First-principles data

We ran GGA-PBEsol on a (010) slab of ordered W₀.₇₅Mo₀.₂₅ (Immm, no. 71) (slab thickness = 6.7 Å) and found that its calculated VBM–CBM gap is 0.00 eV.

We ran revPBE on a (100) slab of MoCoSi (Pnma, no. 62) (slab thickness = 12.1 Å) and found that its average DOS within approximately ±0.2 eV of the Fermi level is 0.965 states/eV per atom.

When a 2D sheet of YInSSe₂ (R3m, no. 160) (3 monolayers) is calculated with PBE+D3(BJ), the average nearest-neighbor distance ⟨dNN⟩ is 2.702 angstrom, the distance between the outermost atomic planes is 24.82 angstrom and the average layer-to-layer distance is 9.248 angstrom.

When Pt₄Al₃Ge (R3, no. 146) is calculated with r²SCAN, the average DOS within approximately ±0.4 eV of the Fermi level is 0.225 states/eV per atom.

When Al_Si (site 4 of 5) in ordered Sn₀.₃₇₅Si₀.₆₂₅ (P1, no. 1) (1 of 20 replaced) is calculated with LDA, the average DOS within approximately ±0.4 eV of the Fermi level is 0.148 states/eV per atom.

We ran GGA-PBEsol on TiWGe2Si2 (F222) and found that its average DOS within approximately ±0.2 eV of the Fermi level is 0.397 states/eV per atom, its Hill-averaged shear modulus GH is 104.1 GPa and its Hill Young's modulus EH is 259.1 GPa.

When a (112̄0) slab of GaAlNP (P3m1, no. 156) (slab thickness = 7.0 Å) is calculated with PBE+D3(BJ) (remark: doubtful: it includes the strain energy of another functional's geometry), the E_surf is 0.62 J/m^2.

When neutral V_Sb in NiFeSb (R3m, no. 160) (simulation box of 24 atoms) is calculated with r²SCAN, the mean outward NN displacement Δr around the defect is 0.025 angstrom and the maximum change in position of a host atom is 0.116 angstrom.

We ran GGA-PBEsol on Hf_In (site 1 of 2) in ordered In₀.₄Ga₀.₄Al₀.₂P (Cm, no. 8) (1 of 6 replaced) and found that its substitutional energy is 0.05 eV.

When a (010) slab of ordered Ga₀.₅Al₀.₅N (Pmc2₁, no. 26) (slab thickness = 5.4 Å) is calculated with PBE0@PBE, the calculated VBM–CBM gap is 4.28 eV.

When MgZnF4 (Cmmm) (under -2% of biaxial strain in the (001) plane ({001} on the underlying tetragonal axes)) is calculated with PBE+D3, the calculated width of the largest electronic gap close to EF is 5.058 eV and the calculated HOMO-LUMO energy gap ΔEHL is 5.058 eV.

When a 2D sheet of TiSSe (P3m1, no. 156) (4 monolayers) is calculated with PBE+D3(BJ), the cleaving energy is 0.56 J/m^2.

When a (101̄0) slab of ordered Sn₀.₂₅Si₀.₇₅ (P3̄m1, no. 164) (H-terminated 3.5 Å slab) is calculated with revTPSS (remark: doubtful: it includes the strain energy of another functional's geometry), the surface energy γ relative to the bulk crystal and gas-phase H₂ is 0.111 J/m^2.

When the (10-10) surface of HfRe2 (P63/mmc) (13.6 Å film) is calculated with r²SCAN, the average DOS within approximately ±0.2 eV of the Fermi level is 0.667 states/eV per atom.

We ran GGA-PBEsol on a (110) slab of LiH (Fm3̄m, no. 225) (slab thickness = 4.2 Å) and found that its VBM depth below vacuum is 3.92 eV.

When a (100) slab of Ga₂AlP₃ (I4̄m2, no. 119) (slab thickness = 5.8 Å) is calculated with SevenNet-l3i5 (machine-learned potential), the E_surf is 0.82 J/m^2.

We ran GGA-PBE on a (112̄0) slab of ordered Cd₀.₅Zn₀.₅Se₀.₅Te₀.₅ (P3m1, no. 156) (slab thickness = 6.5 Å) and found that its average nearest-neighbor distance ⟨dNN⟩ is 2.558 angstrom, its separation of the film's two opposite outermost atomic planes is 5.048 angstrom and its shortest interatomic distance is 2.433 angstrom.

When a (112̄0) slab of ordered In₀.₅Ga₀.₅N (P3m1, no. 156) (slab thickness = 8.4 Å) is calculated with PET-OMat-S (machine-learned potential), the E_surf is 1.22 J/m^2.

In the lab, Si (Fd-3m) shows a band gap of 1.12 eV (diamond structure). We ran HSE06@PBE on diamond cubic Si (Fd3̄m, no. 227) and found that its calculated VBM–CBM gap is 1.15 eV.

When PtNi₃Al₄ (P4/mmm, no. 123) is calculated with SCAN, the average DOS within approximately ±0.4 eV of the Fermi level is 0.400 states/eV per atom.

Measurements on NiMn (Pm-3m) find a volume of 13.23 Å³/atom (diffraction). We ran MACE-MPA-0 (machine-learned potential) on B2 NiMn (Pm-3m) and found that its volume per atom is 12.6 A^3/atom.

We ran HSE06@PBE on the (11-20) surface of Cs4CdAsP (R3m) (6.2 Å film) and found that its calculated VBM–CBM gap is 0.91 eV.

We ran MACE-MPA-0 (machine-learned potential) on neutral Bᵢ in HfNbC₂ (P4/mmm, no. 123) (32-atom supercell, referenced to the pure elements) and found that its energy of formation is 2.57 eV.

When a (112̄0) slab of Cs₂SnF₆ (P3̄m1, no. 164) (slab thickness = 9.4 Å) is calculated with GGA-PBEsol, the E_surf is 0.27 J/m^2.

When neutral V_O (next to 1 Ge, 1 Si and 1 Sn) in ordered Sn₀.₅Si₀.₂₅Ge₀.₂₅O₂ (Immm, no. 71) (24-atom supercell, referenced to the pure elements) is calculated with SevenNet-l3i5 (machine-learned potential), the energy of formation is 3.50 eV.

When ordered Cs₀.₅Rb₀.₅NaBeF₄ (P3, no. 143) is calculated with PET-MAD-S 1.6 (machine-learned potential), the θD from elastic constants is 234.3 K.

Experiment gives Fe3Si (Fm-3m) a = 5.608 Å (α1, DO3 type) and a density of 7.25 g/cm³ (D0_3, from lattice parameters). When Fe3Si (Fm-3m) is calculated with GGA-PBE, the a-axis length is 5.602 angstrom, the mass per unit volume is 7.392 g/cm3, the average nearest-neighbor distance ⟨dNN⟩ is 2.426 angstrom and the shortest interatomic distance is 2.426 angstrom.

When a (100) slab of ordered Mg₀.₆Zn₀.₄O (C2/m, no. 12) (slab thickness = 17.3 Å) is calculated with GGA-PBEsol, the E_surf is 2.61 J/m^2.

When Li₂Ga₂AlGe (P1, no. 1) is calculated with PET-OMat-S (machine-learned potential), the volume per atom is 17.8 A^3/atom.

We ran GGA-PBE on a neutral Re vacancy in a sheet of MoReS4 (36-atom cell, from the pure elements) (remark: doubtful: it includes the strain energy of another functional's geometry) and found that its energy of formation is 1.30 eV.

We ran GGA-PBEsol on Ni₂MnAl (P4/mmm, no. 123) and found that its average DOS within approximately ±0.4 eV of the Fermi level is 0.581 states/eV per atom, its DOS spin polarization near EF is -35.44 % and its largest local magnetic moment (spin contribution) is 3.174 Bohr magnetons.

Experimentally, GaSe (phase not stated) has an electron affinity of 3.35 eV. We ran LDA on a 2D sheet of 2H ε-GaSe (2 monolayers) and found that its electron affinity χ is 4.37 eV.